First-principles data

With r²SCAN, we obtain for Ruddlesden-Popper dicalcium manganate (I41/acd) a max. atomic spin moment m_s of 2.760 μ_B. As measured, it has an ordered moment of 2.6 μB (for Mn, 1.5 K, neutron powder diffraction).

With GGA-PBEsol, we obtain for KFeS2 (C2/c) a max. atomic spin moment m_s of 2.469 μ_B. Experimentally, it has an ordered moment of 2.43 μB (for Fe, moment 13 deg from chain axis).